[r2SCAN] Fe-Pd compound Fe7Pd9 [#139] (remark: not the ground state): calculated VBM–CBM gap = 0.00 eV
[GLLB-SC] AgGaTe2 (silver gallium telluride) [#122], +1.5% equibiaxial strain in (001): calculated VBM–CBM gap = 0.77 eV [measured: unstrained AgGaTe2 (I-42d): band gap = 1.36 eV]
[r2SCAN+rVV10] C8H9NSe [#2]: calculated VBM–CBM gap = 2.30 eV
[rev-vdW-DF2] LuInTe3 [Cmc21]: calculated VBM–CBM gap = 0.60 eV
[LDA] Ta3MoC4 (tantalum molybdenum carbide) [#221]: calculated VBM–CBM gap = 0.00 eV
[N12-SX] Cs2KAsF6 [Fm-3m]: calculated VBM–CBM gap = 6.11 eV
[LDA] Nb-Mo-Ir compound NbMoIr6 [#187], +2.4% uniaxial deformation along [1-100]: calculated VBM–CBM gap = 0.00 eV
[PBEsol+DMFT] C6H10Cl4N4Pd [#2]: calculated VBM–CBM gap = 2.07 eV
[HSE06] Heusler Ru2TiSi, +0.5% uniaxial deformation along [110]: calculated VBM–CBM gap = 0.73 eV [measured: unstrained Ru2TiSi (Fm-3m): band gap = 0.24 eV (polycrystal)]
[HSE03] Cr2CoGe [P4/mmm]: calculated VBM–CBM gap = 0.00 eV
[HSE06] Zn4Sn4S7Se [#156]: calculated VBM–CBM gap = 0.00 eV
[N12] CdSc2Zr [P4/mmm], +0.75% biaxial strain in the (001) plane: calculated VBM–CBM gap = 0.00 eV
[HSE06] SrTa2O6 (strontium tantalum oxide) [#123], -1% equibiaxial strain in (001): calculated VBM–CBM gap = 3.59 eV [measured: unstrained SrTa2O6 (Pnma): band gap = 4.4 eV (powder, diffuse-reflection absorption spectroscopy)]
[M06-2X] modified spinel Mg2SiO4, +3.6% equibiaxial strain in (001): calculated VBM–CBM gap = 9.51 eV [measured: unstrained Mg2SiO4 (forsterite, olivine, Pnma): band gap = 8.8 eV (approximate)]
[GW (G₀W₀@r2SCAN)] Ge2SeTe, 2D sheet: calculated VBM–CBM gap = 1.00 eV
[evGW0@r2SCAN] Na2ZnSnSe4 (sodium zinc tin selenide) [#121], under 4 GPa pressure: calculated VBM–CBM gap = 2.88 eV
[r2SCAN] Ru6CoRh [Pm-3]: calculated VBM–CBM gap = 0.00 eV
[CAM-B3LYP] PbBiPO6 [P312]: calculated VBM–CBM gap = 4.73 eV
[HSE06+D3] IrSeF [P3m1]: calculated VBM–CBM gap = 2.23 eV
[HSE06] Sr-Ca-Ir-Al compound SrCaIr2Al6 [#38]: calculated VBM–CBM gap = 0.00 eV
[HSE06] Li-Th-Bi compound Li2ThBi2 [#164]: calculated VBM–CBM gap = 0.68 eV
[HSE06] MgSn2Sb2 (magnesium tin antimonide) [#166]: calculated VBM–CBM gap = 0.00 eV
[LDA] rock-salt YSe, -1.6% uniaxial deformation along [001]: calculated VBM–CBM gap = 0.00 eV [measured: unstrained YSe (Fm-3m): band gap = 0 eV (a metal, no gap)]
[SCAN0] Ba2OTe [#129], -3% equibiaxial strain in (001): calculated VBM–CBM gap = 3.46 eV [measured: unstrained Ba2OTe (P4/nmm): optical gap = 3.0 eV (approximate value)]